First-principles data

Within r²SCAN, Zn4MgCdO6 (#146) is found to have a calculated electronic band gap of 1.36 eV. Within HSE06@PBE, chalcopyrite CdSiAs2(110) (6.3 Å film) is found to have a calculated electronic band gap of 1.00 eV. Experiment gives bulk CdSiAs2 (I-42d) a band gap of 1.6 eV. Within HSE06@PBE, GeSiO4(110) (#20) (5.0 Å film) is found to have a calculated electronic band gap of 6.26 eV. Within HSEsol, BiSb(11-20) (#160) (11.1 Å film) (remark: doubtful: the step to a band edge, which was taken from another method's bands, may not hold here) is found to have a calculated electronic band gap of 0.22 eV.